DFT-r2SCAN gives InGa3Al2As6 (Pmm2) a S-wave velocity of the polycrystalline material of 2.968 km/s and a ΘD (elastic) of 341.6 K. DFT-HSE06 predicts that Sc4IrAg3 (P4/mmm) has an E_form of -0.52 eV atom⁻¹. DFT-PBEsol gives KCuTe (P63/mmc) an average volume per atom of 27.9 Å³/atom. Experimentally, it has a volume of 28.57 Å³/atom (diffraction). SevenNet-l3i5 (machine-learned potential) gives CoGaAl2 (Cmcm) a compression modulus of 98 GPa. DFT-PBEsol predicts that BeZnGeSiAs4 (I-4) has a C13 of 52.16 GPa, a C33 of 120.6 GPa, a C44 of 60.64 GPa, a Hill-averaged Poisson ratio of 0.236, a longitudinal wave speed cL in a polycrystal of 5.371 km/s and a S-wave velocity of the polycrystalline material of 3.157 km/s. DFT-PBEsol gives HfZrCSe (P-6m2) a compression modulus of 170 GPa. DFT-PBEsol predicts that CsVS2 (C2/c) has a wavenumber of the lowest-lying optical phonon at the Brillouin zone centre (negative if imaginary) of 45.41 1/cm. DFT-r2SCAN gives ZrSiSe (P4/nmm) a GH of 61.98 GPa, an E_Hill of 145.5 GPa, a C11 of 242.8 GPa, a C12 of 55.39 GPa, a C13 of 52.96 GPa and a C33 of 52.92 GPa.